Within SevenNet-0 (machine-learned potential), kesterite SnZnCu2Se4 (I-4, tetragonal) (-2.25% biaxial strain in the (001) plane) is found to have a volume of 24 Å³/atom. Experiment gives unstrained SnZnCu2Se4 (I-42m) a volume of 22.93 Å³/atom (diffraction).

TaGa3 (I4/mmm) was studied in r2SCAN, where its calculated band gap equals 0.0 eV.

anatase TiO2 (-1.6% biaxial strain in the (100) plane) was studied in PBE, where its volume equals 11 Å³/atom. In the lab, unstrained TiO2 (I41/amd) shows a volume of 11.17 Å³/atom (diffraction).

Within PBEsol, orthorhombic Co2FeMn (Imm2, orthorhombic) (+2.4% biaxial strain in the (001) plane, other dimensions held) is found to have a mean distance to the nearest neighbour of 2.438 Å, a shortest distance from Fe to its first shell of neighbours of 2.421 Å and a longest distance from Fe to its first shell of neighbours of 2.885 Å.

Within GFN1-xTB (tight binding), beta-Si3N4 (+1% uniaxial strain along [0001]) is found to have a calculated band gap of 5.0 eV. In experiments on unstrained Si3N4 (amorphous), the band gap is 5.0 eV (stoichiometric).

Within MACE-MPA-0 (machine-learned potential), monoclinic NbTaN (Cm, monoclinic) (+1.6% uniaxial strain along [100]) is found to have an energy relative to the unstrained cell of 2.949 meV/atom and a uniaxial stress, positive in tension of 4.351 GPa.

Within vdW-DF-C09, LuAgNb4O12 (P-1) (remark: doubtful: it includes the strain energy of another functional's geometry) is found to have a formation energy of -2.7 eV/atom.

triclinic SnC8Si (P1, triclinic) (P1 order with 80% unlike pairs) was studied in rev-vdW-DF2 (remark: doubtful: it includes the strain energy of another functional's geometry), where its formation energy equals 0.8 eV/atom.